DFT results

| Formula | Space group | Case | Method | Result | experiment |
|---|---|---|---|---|---|
| Ba$_2$MnVO$_6$ | No. 25 | +3% biaxial strain in the (001) plane | PBEsol | a 4.032 Å; lattice parameter b 7.951 Å; unit-cell edge length c 3.903 Å; density 6.324 g/cc; average nearest-neighbour interatomic distance 2.056 Å; minimum first-shell distance around Mn 1.940 Å | - |
| SbScSeTe2 | - | sheet | PBEsol | a 4.059 Å; average nearest-neighbour interatomic distance 2.866 Å; separation of the outermost nuclei along the surface normal 6.829 Å | - |
| B82 Ni$_2$In | - | at 4 GPa | r²SCAN | a 4.237 Å; unit-cell edge length c 5.142 Å; density 9.648 g/cc; average nearest-neighbour interatomic distance 2.488 Å; minimum first-shell distance around Ni 2.446 Å; maximum first-shell bond length around nickel 2.763 Å | Ni2In (β, Ni2In type, P63/mmc) at ambient pressure: a = 4.179, c = 5.131 Å |
| TlCoTiO4 | Pnma | - | PBE+U | a 9.653 Å; lattice parameter b 7.124 Å; unit-cell edge length c 5.535 Å | - |
| Cd$_2$SSe | No. 156 | +3% biaxial strain in the (11-20) plane | PBEsol | a 4.279 Å; unit-cell edge length c 7.090 Å; density 5.121 g/cc; average nearest-neighbour interatomic distance 2.581 Å; minimum first-shell distance around S 2.560 Å; maximum first-shell bond length around sulfur 2.588 Å | - |
| InNbO4 | Cmmm | +1.2% biaxial strain in the (010) plane | PBEsol | a 6.844 Å; lattice parameter b 6.932 Å; unit-cell edge length c 3.173 Å; density 5.995 g/cc; average nearest-neighbour interatomic distance 2.017 Å; minimum first-shell distance around In 2.152 Å | - |
| calcite-type GaBO$_3$ | No. 167 | - | PBEsol | a 4.590 Å; unit-cell edge length c 14.17 Å; density 4.952 g/cc; average nearest-neighbour interatomic distance 1.505 Å; minimum first-shell distance around O 1.382 Å; maximum first-shell bond length around oxygen 1.382 Å | a = 4.571, c = 14.192 Å (single crystal, 293 K, single-crystal X-ray diffraction) |
| PdAu$_6$AgIn$_2$ | No. 156 | at 4 GPa | PBE | a 4.506 Å; unit-cell edge length c 11.33 Å; density 13.55 g/cc; average nearest-neighbour interatomic distance 2.724 Å; minimum first-shell distance around Pd 2.737 Å; maximum first-shell bond length around palladium 3.138 Å | - |
| CaFe$_2$HfO$_6$ | No. 155 | at 3 GPa | PBEsol | a 5.307 Å; unit-cell edge length c 12.28 Å; density 7.086 g/cc; average nearest-neighbour interatomic distance 1.952 Å; minimum first-shell distance around O 1.876 Å; maximum first-shell bond length around oxygen 2.013 Å | - |
| Si$_2$GeSn | No. 8 | -2.4% uniaxial strain along [100] | LDA | a 20.63 Å; lattice parameter b 4.012 Å; unit-cell edge length c 7.088 Å; density 4.439 g/cc; average nearest-neighbour interatomic distance 2.411 Å; minimum first-shell distance around Ge 2.414 Å | - |
| Er$_3$Co$_6$Al$_2$ | No. 229 | - | PBE | a 8.834 Å | - |
| PtPdCo$_2$Si$_4$ | No. 6 | -3% uniaxial strain along [010] | PBE | a 5.374 Å; lattice parameter b 3.314 Å; unit-cell edge length c 6.002 Å; density 8.262 g/cc; average nearest-neighbour interatomic distance 2.325 Å; minimum first-shell distance around Pt 2.436 Å | - |